Simulation summary

When cubic strontium difluoride(110) surface (6.1 Å film) is calculated with DFT-r2SCAN, the surface energy is 0.67 J/m2. When SrF2 (fluorite, Fm-3m) is measured, the surface energy is 0.42 J/m² (controlled cleavage). We ran DFT-r2SCAN on Pd_{Pt} in Pt2Al3 in P-3m1 (1 in 12) and found that its density of states within about 0.4 eV of the Fermi level is 0.178 states/eV per atom. We ran PW91 on the (110) face of ferrite (elemental iron) (4.0 Å film) and found that its work function is 4.82 eV. In experiments on it, the work function is 5 eV (single crystal, (110) face). We ran MACE-MPA-0+D3(BJ) (machine-learned potential) on MgScAlO4(11-20) surface in R3m (8.1 Å film) and found that its surface energy is 1.55 J/m2. When ordered Ta0.5Nb0.5C in P4/mmm is calculated with MACE-MPA-0 (machine-learned potential), the bulk modulus is 362 GPa. When neutral Vac_{O} (4-fold site) in scandium orthotantalate (ScTaO4) in C2/c (24-atom cell, from the pure elements) is calculated with DFT-PBE, the defect formation energy is 5.57 eV. We ran GLLB-SC on ordered Hf0.25Zr0.75Se2 in P-3m1 and found that its calculated band gap is 0.65 eV. We ran DFT-r2SCAN on CoAgAl2 in P4/mmm and found that its density of states within about 0.4 eV of the Fermi level is 0.251 states/eV per atom, its spin polarisation near the Fermi level is 15.95 % and its largest spin moment on one atom is 0.746 μB. We ran DFT-PBEsol on neutral Vac_{Cd} (next to 4 Te) in Cd3SeTe2 in I-4m2 (30-atom cell) and found that its mean outward shift of the defect site's first shell of neighbours is -0.340 Å and its largest shift of a host atom is 0.343 Å. When Zr substituting for W (next to 1 Ge and 9 Si) in W3GeSi5 in Fmm2 (1 in 9) is calculated with PET-OMat-S (machine-learned potential), the substitution energy is -0.04 eV. We ran DFT-PBE on Li2HfF6 in P-31m and found that its volume is 11.5 Å³/atom. Experimentally, it has a volume of 11.06 Å³/atom (293 K, diffraction). When the (100) surface of Co2ZrSi2 in I4/mmm (7.4 Å film) is calculated with DFT-PBEsol, the surface energy is 2.89 J/m2.